CdZn5Sb4 (space group No. 111) was studied in GGA-PBEsol, where its ΔEf equals 0.18 eV per atom. Within PET-OMAD-S+D3(BJ) (machine-learned potential), t-hafnium(IV) oxide is found to have a cell volume per atom of 10.7 Å^3/atom. Measurements on HfO2 (P21/c) find a volume of 11.53 Å³/atom (diffraction). Within LDA, rock-salt GeC (space group Fm-3m) is found to have a N(E) within ~0.2 eV of EF of 0.393 states/eV per atom, an average Fermi velocity of 6.775 10⁵ m/s and an energy difference ΔE with respect to the P63/mmc phase of 415.7 meV per atom. Sn3GeO8 (space group No. 47) was studied in PW91 (remark: doubtful: it includes the strain energy of another functional's geometry), where its total-energy difference E − E(ordered Immm) equals 16.94 meV per atom. MgZn3O4 (space group P3m1) (-1% biaxial strain in the (0001) plane) was studied in HSE06@PBE, where its calculated minimum direct band gap equals 2.881 eV. When Mg0.25Zn0.75O (alloy, wurtzite, P63mc) is measured, the band gap is 3.8 eV (film, 300 K, optical absorption). Pb2HfNbO6 (space group No. 123) was studied in GGA-PBE, where its DOS at the Fermi level equals 0.401 states/eV per atom. Within PET-OMat-S (machine-learned potential), thortveitite-type magnesium diarsenate (space group No. 12) (ε_biax = -1.5% in the (010) plane) is found to have a strain energy per atom of 2.633 meV per atom and a mean biaxial stress (tension positive) of -2.308 GPa. α-gallium(III) phosphate was studied in PET-OMAD-S (machine-learned potential), where its cell volume per atom equals 13.0 Å^3/atom. Experiment gives it a volume of 12.60 Å³/atom (173 K, diffraction).